First-principles data

Crystal	Space group	Method	Remark	Result	lab value
SnPt2La5	I4/mcm, tetragonal	r2SCAN	-	5s-projected electron count per Sn site in the occupied bands 1.4; Sn 5s-band center vs. E_F (occupied states) -7.15 eV; 5p-projected electron count per Sn site in the occupied bands 3.0; Sn 5p-band center vs. E_F (occupied states) -1.74 eV	-
CuNiSb4	P2_1/c, monoclinic	r2SCAN	-	Ni 3d partial density of states at the Fermi level per eV per Ni atom 0.40; Cu 3d partial density of states at the Fermi level per eV per Cu atom 0.15; Sb 5s partial density of states at the Fermi level per eV per Sb atom 0.060; Sb 5p partial density of states at the Fermi level per eV per Sb atom 0.47	-
Bi2Cs3I6Cl3	P-3m1, trigonal	r2SCAN+rVV10	-	principal component of the electric field gradient at the bismuth site -3.87 ×10²¹ V/m²; asymmetry parameter η of the Bi EFG tensor 0.00; magnitude of e²qQ/h at the Bi site 39.5 MHz; highest zero-field quadrupole resonance frequency of the Bi nuclei 6.58 MHz; principal component of the electric field gradient at the iodine site 46.1 ×10²¹ V/m²; asymmetry parameter η of the I EFG tensor 0.00	-
VAgTe4	C2/m, monoclinic	r2SCAN+rVV10	-	largest spin magnetic moment in an atom-centered sphere 1.93 Bohr magnetons	-
K2Si2O5	Cc	r2SCAN	-	volume 15 Å3/atom	volume 15.15 Å³/atom (150 K, diffraction)
Ta2Co2O7	C2/m, monoclinic	r2SCAN+U	-	largest spin magnetic moment in an atom-centered sphere 2.59 Bohr magnetons	-
BiMg5	Cmmm, orthorhombic	r2SCAN	-	unscreened free-carrier plasma energy ħω_p 6.80 eV; minimum unscreened ħω_p over polarizations 6.74 eV; lowest plasmon energy 11.67 eV; plasmonic quality factor −ε_1/ε_2 at 633 nm 0.87; percentage of solar radiation absorbed by an opaque slab 22 %; T_lum (film thickness 10 nm) 19 %	-
CrMgSi2O6	Pbca, orthorhombic	r2SCAN+U	-	CBM effective mass 19.00 m_e	-
TlFeO2Br2	Pmm2	r2SCAN+U+rVV10	-	m_e* along c 0.49 m_e; electron m* (∥ a) 0.51 m_e; electron effective mass along the b axis 0.55 m_e	-
Rh7Tm4Ge6	Im-3m, cubic	r2SCAN	-	Drude plasma energy ħΩ_p 2.82 eV; Fermi velocity v_F (rms) 3.27 ×10⁵ m/s; ρ·λ 22.1 ×10⁻¹⁶ Ω m²	-
IrCoSc2	P4/mmm, tetragonal	r2SCAN	-	ΔE_f -0.7 eV atom⁻¹	-
AuLaCa2	Cmcm, orthorhombic	r2SCAN	-	net magnetic moment μ 0.1 μB per atom	-
AlTi3O	Cmcm, orthorhombic	r2SCAN	-	mean atoms-in-molecules (AIM) basin volume for Ti 12.3 Å^3; mean atoms-in-molecules (AIM) basin volume for Al 21.8 Å^3; mean atoms-in-molecules (AIM) basin volume for O 9.9 Å^3	-
Pt4Mg3Ge4	Immm, orthorhombic	r2SCAN	-	average Mg Bader charge 1.63 e; average Pt Bader charge -1.55 e; average Ge Bader charge 0.32 e	-
SnAu3Ba2	Pmm2, orthorhombic	r2SCAN	-	real part ε_1 of the complex permittivity for 633 nm light -2.6; optical dielectric constant (imaginary part, 633 nm) 12	-
TcUCd2O8	Cmmm, orthorhombic	r2SCAN	-	spacing between the uppermost valence band and the next one of like spin 1.29 eV	-
In	Im-3m, cubic	r2SCAN	-	computed bandgap energy 0.0 eV	In (I4/mmm): band gap 0 eV (a metal, no gap)
Li3Sr2US6	C2/m	HSE06	-	computed bandgap energy 2.9 eV	-
Nb3OBr7	P3m1, trigonal	r2SCAN + spin-orbit coupling	-	SOC-induced valence-band spin splitting 5 meV; spin-orbit-induced spin splitting in the conduction band 6 meV; SOC-induced spin-splitting parameter α (conduction band) 0.07 eV Å	-
NpGe3	Pm-3m, cubic	r2SCAN	-	largest spin magnetic moment in an atom-centered sphere 3.36 Bohr magnetons	-
Al2Ir2CoFeV2	P-4m2, tetragonal	r2SCAN	-	V 3d partial density of states at the Fermi level per eV per V atom 0.94; Fe 3d partial density of states at the Fermi level per eV per Fe atom 0.87; Co 3d partial density of states at the Fermi level per eV per Co atom 0.29; Ir 5d partial density of states at the Fermi level per eV per Ir atom 0.27; Al 3p partial density of states at the Fermi level per eV per Al atom 0.17	-
MgZr2Zn3	P4/mmm	r2SCAN	-	worst-axis resistivity scaling figure of merit ρ_0 × λ 24.8 ×10⁻¹⁶ Ω m²; spin polarization P of the electric current -11 %	-
RhY4Se2	Cmcm, orthorhombic	r2SCAN+rVV10	-	Drude plasma energy ħΩ_p 2.27 eV; Fermi velocity v_F (rms) 3.10 ×10⁵ m/s; ρ·λ 31.1 ×10⁻¹⁶ Ω m²; ω_p,min 1.59 eV; largest principal plasma frequency 3.22 eV; ρλ product along the best axis 17.0 ×10⁻¹⁶ Ω m²	-
AuNi4Er	F-43m, cubic	r2SCAN	4f levels left out	DOS at E_F with SOC 0.86 per eV per atom	-
OsPb2O6	P2_1/c, monoclinic	r2SCAN	-	volume 16 Å3/atom	-
Pd2ThGd	Amm2, orthorhombic	r2SCAN	-	local magnetic moment on Gd 7.13 Bohr magnetons; local magnetic moment on Th 0.04 Bohr magnetons	-
AlScSe3	Pnma, orthorhombic	HSE06	-	computed bandgap energy 2.6 eV	-
ZnGaAl6	P4/mmm	r2SCAN	-	D(E_F) 0.32 per eV per atom	-
Rb3GaP2	Ibam	r2SCAN+rVV10 shifted to the HSE06 gap	-	long-wavelength index of refraction 2.51; electronic contribution to the dielectric constant 6.32; refractive index at a wavelength of 589 nm 2.95; long-wavelength birefringence 0.141; birefringence at a wavelength of 589 nm 0.170; threshold energy for direct absorption of 1 per micrometer 1.54 eV	-
AuPd2Ba	R-3m, rhombohedral	r2SCAN	-	DOS at E_F with SOC 0.29 per eV per atom	-
YBSe3	P21/c	r2SCAN	-	mean atoms-in-molecules (AIM) basin volume for Y 15.6 Å^3; mean atoms-in-molecules (AIM) basin volume for B 7.3 Å^3; mean atoms-in-molecules (AIM) basin volume for Se 29.8 Å^3	-
Al5Cu2Zr	I4/mmm, tetragonal	r2SCAN	-	shortest Cu–Al bond length 2.49 angstrom; shortest Zr–Al bond length 2.88 angstrom	-